DFT results

## SrMg2Bi2O8 (R-3)
r2SCAN results
volume per atom: 13.9 Å^3/atom

## Sr2InBi5 (I4/mmm), started as Fmmm
rVV10 results
volume per atom: 32.9 Å^3/atom

## Hf6WSi (Pm-3)
SevenNet-0 (machine-learned potential) results
volume per atom: 19.5 Å^3/atom

## Nb6Ni3Pt (Amm2), at 8 GPa
r2SCAN results
volume per atom: 14.8 Å^3/atom

## NaLi2CrO4 (I-42m), at 5 GPa
r2SCAN results
volume per atom: 10.2 Å^3/atom

## ordered MnS0.25Se0.5Te0.25 (Pmm2), at 2 GPa
PBEsol results
volume per atom: 23.3 Å^3/atom

## neptunium tetrabromide (I41/amd)
CHGNet 0.3.0 (machine-learned potential) results
volume per atom: 33.5 Å^3/atom

## YCuSi (P4/nmm), at 6 GPa
PBEsol results
volume per atom: 17.0 Å^3/atom
experiment: YCuSi (P63/mmc) at ambient pressure: volume 18.49 Å³/atom (diffraction)

## Ta4V2FeCo (P4/mmm)
PBEsol results
volume per atom: 14.5 Å^3/atom

## LaY2Lu3O9 (Cm)
HSE06 results
volume per atom: 13.8 Å^3/atom

## HfGa2-type TiAl2
r2SCAN results
volume per atom: 15.7 Å^3/atom
experiment: TiAl2 (Cmmm): volume 16.09 Å³/atom (diffraction)

## Ruddlesden-Popper Ba2ZrO4
HSE06 results
volume per atom: 16.8 Å^3/atom
experiment: volume 17.16 Å³/atom (diffraction)

## Cd5ZnSSe5 (P3m1)
PBEsol results
volume per atom: 26.7 Å^3/atom

## W4Mo3 (R-3m), -2.4% biaxial strain in the (0001) plane
PBEsol results
volume per atom: 15.2 Å^3/atom

## Pb4SnSe2Te3 (R-3m)
HSE06 results
volume per atom: 31.9 Å^3/atom

## Sc2AuIn (P4/mmm)
optB88-vdW results
volume per atom: 21.1 Å^3/atom

## diyttrium carbide electride (R-3m), -1.5% biaxial strain in the (10-10) plane
PBEsol results
volume per atom: 21.8 Å^3/atom
experiment: unstrained Y2C (R-3m): volume 22.71 Å³/atom (diffraction)

## Al2NP (Pmn21)
PET-OMAD-S (machine-learned potential) results
volume per atom: 14.6 Å^3/atom

## Ba2TaGeO6 (P4/mmm)
PBEsol results
volume per atom: 13.4 Å^3/atom

## TiNbMn4 (F-43m)
PBEsol results
volume per atom: 12.5 Å^3/atom

## CeCu2Al3 (P6/mmm)
LDA results
volume per atom: 16.2 Å^3/atom

## RuCo4 (I4/m)
PET-OMat-S (machine-learned potential) results
volume per atom: 11.4 Å^3/atom

## HfCuSi (P63/mmc)
PET-OMat-S (machine-learned potential) results
volume per atom: 15.6 Å^3/atom

## Au2Ge (Fm-3m)
HSE06 results
volume per atom: 19.5 Å^3/atom